{"compound": "V-Mn-Al compound V2Mn4Al3", "space_group": "No. 164", "method": "r2SCAN meta-GGA", "bulk modulus [GPa]": 103}
{"compound": "wolframite-type NbScO4", "space_group": "No. 13", "method": "evGW0", "calculated band gap [eV]": 5.79, "expt.": "band gap 4.8 eV (monoclinic wolframite-type, powder, UV-vis diffuse reflectance)"}
{"compound": "Co8GeSi2", "space_group": "No. 71", "method": "r2SCAN meta-GGA", "bulk modulus [GPa]": 191}
{"compound": "samarium hafnium fluoride (SmHfF7)", "space_group": "No. 4", "system": "temperature: 300", "method": "r²SCAN+rVV10", "lattice thermal conductivity along c at 300 K by the Boltzmann equation in r2SCAN [W/(m K)]": 1.05}
{"compound": "chromium nickel arsenide (CrNiAs2)", "space_group": "No. 58", "method": "r2SCAN meta-GGA", "density [g/cm³]": 6.98, "energy above competing phases [meV/atom]": 57, "cohesive energy [eV/atom]": 3.77, "states at Fermi level [per eV per atom]": 0.47}
{"compound": "AgBO2", "space_group": "Cc", "system": "(130) surface", "method": "r2SCAN meta-GGA", "remark": "may be polar", "surface energy [J/m2]": 0.57}
{"compound": "Ti-Au-In compound Ti6AuIn", "space_group": "No. 200", "method": "DFT (PBEsol)", "net moment [μB/atom]": 0.00}
{"compound": "Ag2InGaTe4", "space_group": "I-4", "method": "an optimally tuned hybrid (PBE-based)", "tuned share of exact exchange at short range [%]": 30.5, "spread of the Wannier function that it's tuned on [Å²]": 3.31}
{"compound": "Gd(C6H4O3N)(SO4)·2H2O", "space_group": "No. 2", "method": "r²SCAN+rVV10", "remark": "the magnetic order is undecided", "largest atomic moment [μB]": 6.89, "magnetisation [T]": 0.30, "lead of parallel spins over the best other order [meV per magnetic atom]": 0.0}
{"compound": "rock-salt GeSe", "space_group": "No. 225", "method": "HSE06 with spin-orbit coupling", "calculated band gap [eV]": 0.12, "expt.": "GeSe (orthorhombic, Pnma): band gap 1.14 eV (single crystal)"}
{"compound": "cerium rhodium germanide (CeRhGe)", "space_group": "No. 62", "method": "r2SCAN meta-GGA", "shear modulus [GPa]": 52, "Young's modulus [GPa]": 133}
{"compound": "lutetium bismuth oxide (LuBi3O6)", "space_group": "No. 148", "method": "r2SCAN meta-GGA", "volume [Å³/atom]": 16.9}